Computed values

At the PBE+D3(BJ) level, rhombohedral Sb$_{2}$SeTe$_{2}$ (R3m, #160) shows an atomic volume of 29.4 Å³/atom. Experimentally, Sb2SeTe2 (R-3m) has a volume of 30.32 Å³/atom (302 K, diffraction). At the PBEsol level, tetragonal Ni$_{4}$FePt$_{3}$ (I4/mmm, #139) shows an atomic volume of 12.5 Å³/atom. According to PBEsol, monoclinic Ta$_{3}$Ge$_{5}$Si (C2, #5) has an atomic volume of 15.6 Å³/atom. At the PBE level, monoclinic WMo$_{2}$AlN$_{4}$ (Cm, #8) shows an atomic volume of 12.5 Å³/atom. At the PBEsol level, rhombohedral CoAg (R$\bar{3}$m, #166) shows an atomic volume of 13.7 Å³/atom. At the rev-vdW-DF2 level, ZrI2 (Pmn21) shows an atomic volume of 31.8 Å³/atom. Experimentally, ZrI2 (Pmn21) has a volume of 31.73 Å³/atom (diffraction). According to SevenNet-l3i5 (machine-learned potential), Cr4FeCoB4 (P4/m) has an atomic volume of 8.9 Å³/atom. According to PET-MAD-S 1.6 (machine-learned potential), zinc-blende GaBi has an atomic volume of 32.1 Å³/atom. At the MACE-MPA-0 (machine-learned potential) level, MnVO4 (Pmn21) shows an atomic volume of 11.3 Å³/atom. At the PBEsol level, SnGe2SiO8 (Imm2) shows an atomic volume of 9.7 Å³/atom. According to PBEsol, HfVO4 (I-4m2) has an atomic volume of 12.2 Å³/atom. According to PBEsol, rhombohedral ordered Ga$_{0.5}$In$_{0.5}$ScO$_{3}$ (R3, #146) has an atomic volume of 11.4 Å³/atom. At the MACE-MPA-0 (machine-learned potential) level, orthorhombic MgZnGeS$_{4}$ (Imma, #74) shows an atomic volume of 20.0 Å³/atom. According to PET-OMAD-S (machine-learned potential), orthorhombic ordered GaP$_{0.25}$As$_{0.75}$ (Amm2, #38) has an atomic volume of 22.0 Å³/atom. At the rigid-ion Morse (force field) level, tetragonal ordered BaZr$_{0.5}$Ti$_{0.5}$O$_{3}$ (P4mm, #99) (remark: doubtful) shows an atomic volume of 13.8 Å³/atom. At the MACE-MPA-0 (machine-learned potential) level, orthorhombic ordered Cd$_{0.5}$Zn$_{0.5}$O (Cmmm, #65) shows an atomic volume of 15.3 Å³/atom.